Simulation summary

| Formula | Symmetry | Theory | Average volume per atom [Å^3/atom] | lab value |
|---|---|---|---|---|
| VNb2HfC4 | R3m | GGA-PBE | 11.0 | - |
| CdMg3Se2Te2 | Cmm2 | GGA-PBE | 31.1 | - |
| rock salt zirconium nitride | - | GGA-PBEsol | 11.7 | volume 11.99 Å³/atom (diffraction) |
| ordered Sn0.25Si0.5Ge0.25 | Fmm2 | PET-OMAD-S (machine-learned potential) | 25.3 | - |
| tungsten diphosphide (WP2) | C2/m | GGA-PBEsol | 14.4 | volume 14.60 Å³/atom (diffraction) |
| 3R-gallium selenide | - | r2SCAN+D3(BJ) | 24.5 | GaSe (P63/mmc): volume 24.24 Å³/atom (diffraction) |
| SnGe3Te4 | Cm | r²SCAN | 29.2 | - |
| GeSiCSn | R3m | GGA-PBEsol | 18.4 | - |